Simulation summary

Compound & Space group & Functional & Shear modulus G [GPa] & Modulus of elasticity [GPa] & observed \\
\hline
Ca2Co4GaSi3 & P4mm & r²SCAN & 74 & 182 & - \\
tetragonal vanadium disilicide & No. 139 & r²SCAN & 137.1 & 330 & VSi2 (P6222): shear modulus 147.9 GPa (single crystal, Hill average of measured single-crystal elastic constants), Young's modulus 342.6 GPa (single crystal, Hill average of measured single-crystal elastic constants) \\